When ZrFe₂Sb [P6₃/mmc, hexagonal] is calculated with AM05 (remark: not the ground state), the DOS within ~0.2 eV of EF is 0.892 states/eV per atom, the spin polarization around the Fermi energy is -24.33 % and the highest spin moment of any atom is 1.233 Bohr magnetons.

We ran LDA on FeCoPt2 [P4/mmm] (on the lattice of MoCoPt2) and found that its magnetization M is 1.36 μB/atom.

When Ga₂AlN₃ [F222, orthorhombic] is calculated with HSE06, the calculated band gap is 3.78 eV. In the lab, Ga2AlN3 (alloy, P63mc) shows a band gap of 4.09 eV (film, photoluminescence peak).

When ScTi₃Bi₂P₂ [P3̄m1, trigonal] (P3m1 order with 2% unlike pairs) is calculated with LDA (remark: doubtful: a label or description may not fit the structure that was computed), the DOS within ~0.4 eV of EF is 0.605 states/eV per atom.

We ran rev-vdW-DF2 on Sn₂As₂Se₅ [P3̄m1, trigonal] (P-3m1 order with 14% unlike pairs) and found that its relative energy vs. the P3̄m1 ordering with 29% heteroatomic pairs is 11.28 meV per atom.

We ran PBEsol on K₂BaMnV₂O₈ [P3̄m1, trigonal] (+2% biaxial strain in the (11-20) plane, other dimensions held) and found that its highest spin moment of any atom is 4.004 Bohr magnetons, its elastic strain energy is 5.029 meV per atom and its mean biaxial stress (tension positive) is 3.051 GPa.

We ran r²SCAN on Ru₂B₃ [P6₃/mmc, hexagonal] and found that its cell volume per atom is 9.4 Å^3/atom. Experimentally, Ru2B3 (P63/mmc) has a volume of 9.36 Å³/atom (diffraction).

When NpCo₂ [Fd3̄m, cubic] is calculated with MS-PBEl, the DOS within ~0.2 eV of EF is 1.748 states/eV per atom, the spin polarization around the Fermi energy is 54.59 % and the highest spin moment of any atom is 2.343 Bohr magnetons. As measured, it has an ordered moment of 0.5 μB (Laves phase, polycrystal, for Np, 5 K, field-induced ferromagnetic state above 25 kOe, neutron diffraction).

We ran HSE06 on Rh₃Pt₂Ni [P3m1, trigonal] (remark: not the ground state) and found that its DOS within ~0.2 eV of EF is 0.447 states/eV per atom, its spin polarization around the Fermi energy is -56.00 % and its highest spin moment of any atom is 1.477 Bohr magnetons.

When Ru6CoCu [Pm-3] is calculated with LAK (remark: doubtful), the magnetization M is 0.87 μB/atom.

We ran HSE06 on MgNi₂Ga [P4/mmm, tetragonal] and found that its calculated band gap is 0.00 eV.

We ran rev-vdW-DF2 on C₁₈H₁₀Cl₂ [P1̄, triclinic] (at 3 GPa) and found that its calculated band gap is 0.98 eV.

We ran AM05 on AgHg2InSe2S2 [P1] (remark: doubtful: it includes the strain energy of another functional's geometry) and found that its ΔE relative to the Fmm2 configuration is -0.603 meV per atom.

We ran r²SCAN on Pd₇Al [I4/mmm, tetragonal] (on the lattice of Ag7Al) and found that its DOS within ~0.2 eV of EF is 1.218 states/eV per atom.

We ran evGW@r2SCAN on Rb₂CaBr₄ [I4/mmm, tetragonal] and found that its calculated band gap is 7.49 eV.

When BaAlCuS₃ [Cmcm, orthorhombic] is calculated with MACE-MPA-0 (machine-learned potential), the min. optical phonon freq. at Γ (imag. as negative) is -41.67 cm-1.

When CuAl2-type AgIn₂ (-1.5% uniaxial strain along [001]) is calculated with HSE06, the DOS within ~0.2 eV of EF is 0.312 states/eV per atom.

When La₂Sc₄As₂S [Cm, monoclinic] (-2.4% biaxial strain in the (001) plane, other dimensions held) is calculated with r²SCAN, the elastic strain energy is 12.71 meV per atom and the mean biaxial stress (tension positive) is -3.688 GPa.

We ran r²SCAN on CaAg₄P₂ [Cmmm, orthorhombic] and found that its DOS within ~0.2 eV of EF is 0.243 states/eV per atom.

We ran revTPSS on HfTi₃CrC₅ [R3m, rhombohedral] and found that its DOS within ~0.2 eV of EF is 0.335 states/eV per atom.

When Mn₃NiSi₄ [R3, rhombohedral] is calculated with rMS-RPBEl, the calculated band gap is 0.00 eV.

We ran LDA on Si₂CAs₄ [Aea2, orthorhombic] (remark: doubtful: it includes the strain energy of another functional's geometry) and found that its enthalpy of formation is 0.59 eV/atom.

When chalcopyrite copper gallium disulfide [I4̄2d, tetragonal] (-0.75% uniaxial strain along [100]) is calculated with LDA, the me* is 0.15 m_e. Experiment gives unstrained CuGaS2 (I-42d) an electron mass of 0.13 m_e (phase-shift-difference).

We ran M06-SX on CdGaBiSe [R3m] and found that its calculated band gap is 0.00 eV.